Computed values

thallium vanadium sulfide (space group I-43m) by revPBE+D3 → heat of formation -0.6 eV/atom
half-Heusler niobium iron antimonide by r²SCAN, corrected for spin-orbit coupling → heat of formation -0.3 eV/atom
Bi12GeO20 (space group I23) by DFT-r2SCAN → heat of formation -1.4 eV/atom
C15 Co2Ta (space group Fd-3m) by rVV10 → heat of formation -0.2 eV/atom
SnSr2S3F2 (space group Pnma) by RPBE → heat of formation -2.1 eV/atom
CsDyZnTe3 (space group Cmcm) by PBE0 → heat of formation -1.3 eV/atom
zirconium tetrachloride (space group P2/c) by optB86b-vdW → heat of formation -2.0 eV/atom; vs lab value: formation enthalpy = -230 kcal/mol (298 K)
B2 NiGa (space group Pm-3m) by r²SCAN0 → heat of formation -0.4 eV/atom; vs lab value: formation enthalpy = -89.81 kJ/mol, or -0.4654 eV/atom (powder, 298 K, direct synthesis calorimetry)
zirconium nickel tin half-Heusler by r²SCAN0 → heat of formation -0.8 eV/atom
BeAl2O4 (space group Pnma) by DFT (LDA) → heat of formation -3.3 eV/atom; vs lab value: formation enthalpy = -2301 kJ/mol, or -3.4066 eV/atom (298 K)
tetrahydroxydiboron (space group P21/c) by optB86b-vdW → heat of formation -1.4 eV/atom; vs lab value: H4B2O4 (phase not stated): formation enthalpy = -1410 kJ/mol (single crystal, 298.15 K, solution reaction calorimetry)
CdI2-type magnesium iodide by rev-vdW-DF2 → heat of formation -1.1 eV/atom; vs lab value: formation enthalpy = -86 kcal/mol, or -1.24 eV/atom (298 K)
thallium bismuth telluride (space group R-3m) by HSE06, corrected for spin-orbit coupling → heat of formation -0.3 eV/atom
millerite (nickel(II) sulfide) by vdW-DF3-opt2 → heat of formation -0.5 eV/atom; vs lab value: formation enthalpy = -82 kJ/mol (millerite, 298.15 K)
stannite copper cadmium tin selenide by DFT-r2SCAN → heat of formation -0.5 eV/atom
cubic Laves phase LuAl2 (space group Fd-3m) by MACE-MPA-0 (a learned potential that was trained on PBE), at its own relaxed structure and not DFT's → heat of formation -0.5 eV/atom
cesium carbonate (space group P21/c) by DFT-HSE06 → heat of formation -1.8 eV/atom; vs lab value: formation enthalpy = -1139.7 kJ/mol (298 K)
cubic Laves phase Pt2Pr by DFT-r2SCAN → heat of formation -1.1 eV/atom
tetragonal spinel LiZnNbO4 (space group P4322) by HSE06+D3 → heat of formation -2.4 eV/atom
potassium niobium sulfide K4Nb2S11 (space group Pca21) by PBE+D3 → heat of formation -1.0 eV/atom
LaRh intermetallic (space group Cmcm) by SCAN → heat of formation -0.8 eV/atom; vs lab value: formation enthalpy = -113 kJ/mol (298 K, high temperature calorimetry)
cubic Laves phase Rh2Ho by RPBE → heat of formation -0.7 eV/atom
SrB6 (space group Pm-3m) by PBE0 → heat of formation -0.5 eV/atom; vs lab value: formation enthalpy = -50.4 kcal/mol (298 K)
magnesite (magnesium carbonate) (space group R-3c) by DFT-HSE06 → heat of formation -2.1 eV/atom; vs lab value: formation enthalpy = -1095.8 kJ/mol (magnesite, 298.15 K)